DFT (r2SCAN) run on ordered AlSe0.75S0.25, 2D sheet finished: mean nearest-neighbor separation = 2.397 Å, thickness excluding van der Waals radii = 4.904 Å, cell parameter a = 3.709 Å, cell length b = 6.418 Å, mean distance between the aluminum site and the 4 closest atoms = 2.456 Å
DFT (PBE) run on Sr2TiSnO6 [I4/m], +2.4% (001) biaxial strain, out-of-plane dimension fixed (remark: doubtful) finished: directionally averaged hole effective mass (harmonic mean) = 1.677 m₀
DFT (PBEsol) run on FeCoNi2B2 [Fmm2] finished: cell volume per atom = 8.5 Å³/atom
SevenNet-0 (machine-learned potential) run on Au6BSi2 [P-62m] finished: ΔHf = 0.23 eV atom⁻¹
DFT (r2SCAN) run on Zn2Cd4SeTe5 [Pmm2], (010) plane strained biaxially by +0.8% finished: longest Cd–X distance (X = first-shell neighbor) = 2.832 Å, ε⊥ (normal to the (010) plane) = -0.670 %
DFT (LDA) run on ordered Mg0.25Zn0.75S [Pm-3m] finished: cell volume per atom = 15.8 Å³/atom
r2SCAN+rVV10 run on ordered ReVS3.5Se0.5 [Pm] finished: density of states N(E) averaged over approximately EF ± 0.4 eV = 0.526 states/eV per atom
LAK run on α-chromium finished: Debye temperature derived from elastic moduli = 620.3 K; vs lab value: Debye temperature 630 K (low-temperature value)
PBE+D3(BJ) run on TiS2 [P-3m1], -1.2% biaxial strain in the (0001) plane finished: wavenumber of the lowest-lying optical phonon at the Brillouin zone centre (negative if imaginary) = 181.0 cm^-1
DFT (r2SCAN) run on BiInS3 [R3c] (remark: doubtful: it includes the strain energy of another functional's geometry) finished: ΔHf = -0.58 eV atom⁻¹
HSE06@PBE run on LiO4I [I41/a] finished: calculated energy gap = 4.15 eV
DFT (PBEsol) run on wurtzite CuCl [P63mc] finished: cell volume per atom = 18.5 Å³/atom; vs lab value: volume 21.25 Å³/atom (diffraction)
PBE+D3(BJ) run on ordered InP0.25As0.25Sb0.5 [I-4], (001) plane strained biaxially by +1.5% finished: strain-induced change in total energy = 2.745 meV atom⁻¹, mean in-plane normal stress in the tension-positive convention = 0.919 GPa
PET-OMAD-S (machine-learned potential) run on Al2NP [P-4m2] finished: cell volume per atom = 14.8 Å³/atom
DFT (PBE) run on Nb3MoN4 [Pm-3m] finished: polycrystalline longitudinal elastic wave velocity vl = 7.399 km/s, transverse elastic wave velocity in the polycrystal = 3.610 km/s, Debye temperature derived from elastic moduli = 549.0 K
BLYP run on ordered In0.25Ga0.5Al0.25P [P-4m2] finished: cell volume per atom = 23.7 Å³/atom
optB88-vdW run on Ti2TaRu3 [Cmmm] (remark: doubtful: it includes the strain energy of another functional's geometry) finished: ΔHf = -0.63 eV atom⁻¹
DFT (PBEsol) run on zinc-blende InP [F-43m], -1.5% uniaxial strain along [110] finished: strain-induced change in total energy = 1.621 meV atom⁻¹, uniaxial normal stress (compression negative) = -1.351 GPa
MACE-MPA-0 (machine-learned potential) run on SnSi11 [P3m1] finished: wavenumber of the lowest-lying optical phonon at the Brillouin zone centre (negative if imaginary) = 50.08 cm^-1
MACE-MPA-0+D3(BJ) (machine-learned potential) run on Ta3SbS10 [Pm] (remark: doubtful: it relaxed to a cell whose proportions differ from the given one's by over 8%) finished: wavenumber of the lowest-lying optical phonon at the Brillouin zone centre (negative if imaginary) = -68.03 cm^-1
DFT (PBE) run on AlNi [R-3m] finished: density of states N(E) averaged over approximately EF ± 0.2 eV = 0.406 states/eV per atom, Fermi velocity averaged over the Fermi surface = 6.276 10⁵ m/s
DFT (r2SCAN) run on Cs2Rb2Fe3O5 [P-1] finished: net magnetic moment μ = 0.00 μB/atom
PBEsol+D3(BJ) run on ordered Ba0.5Sr0.5O [R-3m] finished: calculated energy gap = 2.42 eV
DFT (PBE) run on bcc niobium finished: bulk modulus B = 172 GPa; vs lab value: bulk modulus 170 GPa